ordered Sc₀.₈Ga₀.₂N (R3̄m), at the lattice parameters of Sc₄InN₅
functional: GGA-PBE
average distance from each atom to its closest neighbor: 2.273 Å
avg. NN distance at the Ga site (6 neighbors): 2.235 Å

TaIrNi intermetallic (Pnma), at the lattice parameters of TaIrSi
functional: GGA-PBEsol
average distance from each atom to its closest neighbor: 2.446 Å
avg. NN distance at the Ni site (9 neighbors): 2.567 Å

Bi₂OSe₂, nanosheet
functional: GGA-PBE
average distance from each atom to its closest neighbor: 2.607 Å
z_max − z_min of the atomic positions: 12.24 Å
unit-cell edge length a: 4.051 Å
first-shell ⟨d⟩ at the Se site: 2.890 Å

MnCoPtNi intermetallic (Pmmm), under biaxial strain of +3% in the (001) plane, other dimensions fixed
functional: GGA-PBEsol
average distance from each atom to its closest neighbor: 2.603 Å
minimum first-shell distance around Pt: 2.603 Å
largest Pt–ligand distance in the first coordination shell: 2.621 Å

yttrium scandium indium nitride YScIn₂N₄ (Cm), strained +4.5% in shear between [001] and [010]
functional: r²SCAN
average distance from each atom to its closest neighbor: 2.276 Å
minimum first-shell distance around In: 2.274 Å
largest In–ligand distance in the first coordination shell: 2.426 Å

RhPt intermetallic (R3̄m), under biaxial strain of +1.6% in the (0001) plane, other dimensions fixed
functional: GGA-PBEsol
average distance from each atom to its closest neighbor: 2.731 Å
minimum first-shell distance around Rh: 2.731 Å
largest Rh–ligand distance in the first coordination shell: 2.772 Å

tantalum selenide TaSe₂, nanosheet, +2% in-plane uniaxial strain perpendicular to the shortest lattice vector, other dimensions fixed
functional: GGA-PBEsol
average distance from each atom to its closest neighbor: 2.590 Å
z_max − z_min of the atomic positions: 3.317 Å
minimum first-shell distance around Se: 2.590 Å
largest Se–ligand distance in the first coordination shell: 2.604 Å

hafnium tin oxide HfSn₃O₈ (Pm), +1.6% [100] uniaxial strain, lateral dimensions fixed
functional: GGA-PBE
average distance from each atom to its closest neighbor: 1.995 Å
minimum first-shell distance around O: 1.927 Å
largest O–ligand distance in the first coordination shell: 2.159 Å

CdScS₂Cl (P2/m), at the lattice parameters of CdGaS₂Cl
functional: r²SCAN
average distance from each atom to its closest neighbor: 2.537 Å
avg. NN distance at the Sc site (4 neighbors): 2.472 Å

iridium molybdenum oxide IrMoO₅ (Amm2), under biaxial strain of +4.5% in the (001) plane, other dimensions fixed
functional: GGA-PBE
average distance from each atom to its closest neighbor: 1.941 Å
minimum first-shell distance around O: 1.790 Å
largest O–ligand distance in the first coordination shell: 2.099 Å

B2 MnV
functional: GGA-PBEsol
average distance from each atom to its closest neighbor: 2.465 Å
unit-cell edge length a: 2.846 Å
avg. NN distance at the V site (8 neighbors): 2.465 Å
expt.: a = 2.9 Å (diffraction)

SiO2 (P1), -3.6% biaxial strain in the (001) plane, other dimensions held
functional: GGA-PBEsol
average distance from each atom to its closest neighbor: 1.615 Å
minimum first-shell distance around Si: 1.602 Å
largest Si–ligand distance in the first coordination shell: 1.642 Å